| Compound | Symmetry | Case | Method | Remark | Result | experimental value |
|---|---|---|---|---|---|---|
| ZrTi₂N₃ | P3̄m1 | Bi at the Zr position (BiZr), 1 in 4 | r²SCAN | - | a 3.122 Å; c-axis lattice parameter 7.627 Å; ⟨d⟩ from the doped site to its 6 NNs 2.368 Å; change in cell volume per atom 3.339 % | - |
| RuCuAl4 | R-3m | neutral Ru vacancy, 24-atom cell | rVV10 | - | density of states within about 0.4 eV of the Fermi energy 0.394 states/eV per atom | - |
| Pb₃Sn₂S₅ | C2/m | - | rSCAN | - | calculated electronic gap between occupied and empty levels 0.168 eV | - |
| YSc2InN4 | I-4m2 | (100) surface, 11.6 Å film | HSE | - | calculated lowest direct band-gap energy E_dir 1.966 eV | - |
| Al₆P₂As₃Sb(010) surface | Cm | 6.1 Å film | PW91 | - | electron affinity χ 4.36 eV | - |
| tetragonal HfO₂ | - | F at the O position (FO), under -3% of biaxial strain in the (001) plane, 12.5% F | r²SCAN | - | calculated largest eigenvalue gap in the neighborhood of the Fermi level 3.970 eV; calculated electronic gap between occupied and empty levels 0.000 eV | undoped HfO2 (amorphous): band gap 5.7 eV (electron energy loss spectroscopy) |
| Hf2S3O | P21 | (001) surface, 19.7 Å film | GGA-PBE | - | electron affinity χ 3.72 eV | - |
| WSSe | R3m | two-dimensional structure, 1 layer | PBE+D3(BJ) | doubtful | valence band maximum below the vacuum level 5.77 eV | - |
| B1 SrO(110) surface | - | 5.4 Å film | r²SCAN | doubtful: it includes the strain energy of another functional's geometry | surface energy γ 1.48 J m-2 | - |
| MgZn₂S₃ | P3m1 | neutral Zn vacancy (VZn) (site 2 of 2), 24-atom cell | GGA-PBEsol | - | average outward breathing displacement of the defect's nearest neighbours -0.020 Å; maximum host-atom displacement Δr_max 0.133 Å | - |
| Ga₂AlAs₃(100) surface | Imm2 | 4.0 Å film | HSE06@PBE | - | calculated lowest direct band-gap energy E_dir 2.524 eV | - |
| NbWCN | Pmm2 | under -4.5% of biaxial strain in the (010) plane (on the ordered crystal's own axes) | GGA-PBEsol | - | a 2.711 Å; lattice parameter b 3.018 Å; c-axis lattice parameter 4.848 Å | - |
| rock-salt SrTe(110) surface | - | 4.7 Å film | HSEsol | - | valence band maximum below the vacuum level 5.17 eV | - |
| KNa₂BN₂ | I4/mmm | Zn at the Na position (ZnNa), 1 in 10 | MACE-MPA-0 (machine-learned potential) | - | substitutional energy 1.11 eV | - |
| scheelite-type BaWO₄ | - | - | r²SCAN | - | calculated energy gap 5.25 eV | - |
| Ga2AlPAs2 | I-4m2 | neutral P-on-Ga antisite, 30-atom cell, from the pure elements | LDA | doubtful: it includes the strain energy of another functional's geometry | defect formation enthalpy ΔHf 2.44 eV | - |
| HfTiO4 | C2/m | (001) surface, 19.6 Å film | PET-MAD-S 1.6 (machine-learned potential) | - | surface energy γ 0.65 J m-2 | - |
| ordered InSe₀.₇₅S₀.₂₅ | P3m1 | - | PBE0@PBE | - | calculated largest eigenvalue gap in the neighborhood of the Fermi level 1.662 eV; calculated electronic gap between occupied and empty levels 1.662 eV | - |
| 15R-ZnS | - | P at the S position (PS) (site 4 of 5), 1 in 20 | GGA-PBE | - | substitutional energy 2.26 eV | - |
| W₃MoS₆Se₂ | Cm | two-dimensional structure, 2 layers | LDA | - | calculated energy gap 1.09 eV | - |
| Y₂GaSn₂As(010) surface | Amm2 | 8.8 Å film | GGA-PBE | - | electron work function 3.73 eV | - |
| V2AlC MAX phase | P63/mmc | neutral V vacancy, 32-atom cell | r²SCAN | - | average outward breathing displacement of the defect's nearest neighbours 0.004 Å; maximum host-atom displacement Δr_max 0.056 Å | - |
| GaAlN2 | P3m1 | neutral Ga vacancy, 36-atom cell | PBE0@PBE | - | calculated largest eigenvalue gap in the neighborhood of the Fermi level 1.831 eV; calculated electronic gap between occupied and empty levels 1.198 eV; total spin magnetic moment of the cell 3 μ_B; largest local magnetic moment (spin contribution) 0.230 μ_B | - |
| B3 AlP(110) surface | - | 11.7 Å film | WC | - | electron affinity χ 4.51 eV | - |
| PbGe₃(112̄0) surface | P3m1 | 4.2 Å film | GGA-PBEsol | - | average nearest-neighbour interatomic distance 2.536 Å; film thickness t from the outermost nuclear positions 3.085 Å; shortest interatomic distance d_min 2.420 Å | - |
| stishovite (SiO2) | P42/mnm | (001) surface, 6.7 Å film | rigid-ion Morse (force field) | - | surface energy γ 2.60 J m-2 | SiO2 (phase not stated): mean surface energy 0.2577 J/m² (powder, filler surface in air, sum of dispersion and polar components, gravimetric wetting measurement) |
| rock-salt TiN | - | - | GGA-PBE | - | a 4.249 Å; ρ 5.357 g/cc; average nearest-neighbour interatomic distance 2.125 Å; shortest interatomic distance d_min 2.125 Å | a = 4.24 Å (rock salt, 300 K), density 5.4 g/cm³ (face-centred cubic, 298 K) |
| ordered In₀.₂₅Al₀.₇₅N | Cm | neutral Al vacancy (VAl) (site 2 of 3), 32-atom cell | GGA-PBEsol | doubtful: the moment doesn't fit the electron count, so bands are partly filled on this k-mesh | total spin magnetic moment of the cell 1.724 μ_B; largest local magnetic moment (spin contribution) 0.439 μ_B | - |
| InGa₂N₃ | P3m1 | Pb at the In position (PbIn) (site 1 of 2), 1 in 6 | MACE-MPA-0 (machine-learned potential) | - | substitutional energy 1.86 eV | - |
| Cd3CoSeS3 | Amm2 | - | optB88-vdW | - | largest local magnetic moment (spin contribution) 2.427 μ_B | - |
| rock-salt SnSe | - | - | AM05 | - | volume 26.4 Å^3/atom | volume 27.27 Å³/atom (diffraction) |
| Fe₂PtNi(110) surface | Pmmm | 6.3 Å film | LDA | doubtful: it includes the strain energy of another functional's geometry | surface energy γ 2.40 J m-2 | - |